Compound  Symmetry  Case  Functional  Result  lab value
Zr2Fe(101) surface  No. 140  slab thickness = 6.3 Å  DFT (LDA)  vacuum work function 4.08 eV  -
MnFe3  No. 166  -  PET-OMat-S (machine-learned potential)  Hill shear modulus 74.43 GPa; VRH Young's modulus 116.4 GPa; C11 181.0 GPa; C12 -24.69 GPa; C13 -73.12 GPa; C33 223.0 GPa  -
AgIn  P-6m2  (11-20) surface, 7.9 Å film  PET-MAD-S 1.6 (machine-learned potential)  surface energy σ 0.54 J m-2  -
ordered CdSe0.5Te0.375S0.125  No. 160  -  Stillinger-Weber (force field)  Hill shear modulus 26.27 GPa; VRH Young's modulus 66.89 GPa; C11 85.25 GPa; C12 31.65 GPa; C13 29.31 GPa; C33 91.53 GPa  -
L12 Ni3Fe  Pm-3m  (111) surface, 8.2 Å film  vdW-DF-cx  vacuum work function 5.00 eV  -
Sb2SeTe2  No. 8  I_Te defect (site 4 of 4), 25% I substitution  PBE+D3(BJ)  a-axis length 19.59 Å; cell length b 4.130 Å; cell length c 7.650 Å; average distance from the dopant site to its 6 nearest neighbors 3.225 Å; atomic volume change ΔΩ/Ω0 3.227 %  -
LaCuSbO(101) surface  No. 129  slab thickness = 7.6 Å  DFT-PBE  average nearest-neighbor distance ⟨dNN⟩ 2.385 Å; film thickness (nucleus to nucleus) 6.295 Å; separation of the closest pair of atoms 2.233 Å  -
hcp Sr  No. 194  -  DFT (LDA)  volume per atom 46.1 Å³ per atom  Sr (Fm-3m): volume = 56.32 Å³/atom (diffraction)